First-principles data

When monoclinic ordered Ga0.5Al0.5P0.75As0.25 (Cm) (+0.5% [001] uniaxial strain) is calculated with PET-OMAD-S (machine-learned potential), the average volume per atom is 20.9 A^3/atom.

We ran PET-OMat-S (machine-learned potential) on trigonal ordered ZnS0.5Se0.5 (P3m1) (-0.8% (0001) biaxial strain) and found that its average volume per atom is 21.7 A^3/atom.

When Y2PbZrO6 (R32) is calculated with DFT (PBEsol), the average volume per atom is 14.7 A^3/atom.

When monoclinic Ge2NiPt3Si2 (Pm) (-3% (001) biaxial strain) is calculated with DFT (PBEsol), the average volume per atom is 14.4 A^3/atom.

When orthorhombic NiPtSi2 (Pmn21) (-2.4% (010) biaxial strain) is calculated with DFT (PBE), the average volume per atom is 13.6 A^3/atom.

When orthorhombic HgPbPt10Si2 (Pmmm) (-1.5% (100) biaxial strain) is calculated with PET-OMat-S (machine-learned potential), the average volume per atom is 16.5 A^3/atom.

When FeAsS (P21/c) is calculated with PET-OMAD-S (machine-learned potential), the average volume per atom is 13.9 A^3/atom. Experiment gives it a volume of 14.62 Å³/atom (diffraction).

When rhombohedral Ag3AsSe3 (R3c) (-1% (0001) biaxial strain) is calculated with DFT (PBE), the average volume per atom is 25.0 A^3/atom. In the lab, unstrained Ag3AsSe3 (R3c) shows a volume of 23.06 Å³/atom (diffraction).

We ran PET-OMAD-S (machine-learned potential) on tetragonal Bi2GeS2Te2 (I-4m2) (at p = 8 GPa) and found that its average volume per atom is 24.0 A^3/atom.

We ran PBEsol+D3(BJ) on Na4SnO3 (Cc) and found that its average volume per atom is 15.9 A^3/atom.

When rhombohedral Al2NP (R3m) (+1% (11-20) biaxial strain) is calculated with PET-OMat-S+D3(BJ) (machine-learned potential), the average volume per atom is 15.0 A^3/atom.

When cubic perovskite LaO3Sc (Pm-3m) is calculated with DFT (PBE), the average volume per atom is 13.5 A^3/atom. Experimentally, LaO3Sc (Pnma) has a volume of 13.31 Å³/atom (diffraction).

When Y2C2N4O (C2/c) (+0.5% biaxial strain in the (001) plane) is calculated with DFT (PBE), the average volume per atom is 12.1 A^3/atom.

When monoclinic ordered Ga0.5Al1.5O3 (Cm) (+2% (100) biaxial strain) is calculated with DFT (PBE), the average volume per atom is 10.2 A^3/atom.

When trigonal MnSe2Zn (P3m1) is calculated with AM05, the average volume per atom is 24.3 A^3/atom.

We ran DFT (PBEsol) on orthorhombic GeMoSi (Pnma) and found that its average volume per atom is 14.8 A^3/atom.

When tetragonal ordered SrZr0.5Ti0.5O3 (P4/mmm) is calculated with SevenNet-l3i5 (machine-learned potential), the average volume per atom is 13.5 A^3/atom.

We ran CHGNet 0.3.0 (machine-learned potential) on B2SbAs (Pm) and found that its average volume per atom is 16.2 A^3/atom.

When LiAgB2 (P-6m2) (at 6 GPa) is calculated with PBE+D4, the average volume per atom is 10.6 A^3/atom.

We ran DFT (PBE) on orthorhombic GeNi (Pnma) and found that its average volume per atom is 13.7 A^3/atom. Experiment gives GeNi (Pnma) a volume of 13.40 Å³/atom (diffraction).

When hexagonal-diamond Ge (P63/mmc) (+1.2% biaxial strain in the (0001) plane) is calculated with LAK, the average volume per atom is 24.8 A^3/atom. Measurements on unstrained Ge (Fd-3m) find a volume of 22.64 Å³/atom (298 K, diffraction).

When orthorhombic Ge9Pb (Imm2) is calculated with DFT (r2SCAN), the average volume per atom is 24.4 A^3/atom.

We ran MACE-MPA-0 (machine-learned potential) on ZrWO2 (P-6) (at 8 GPa) and found that its average volume per atom is 12.0 A^3/atom.

When orthorhombic O9Pb3TiZr2 (Amm2) (-3% (100) biaxial strain) is calculated with DFT (PBE), the average volume per atom is 13.8 A^3/atom.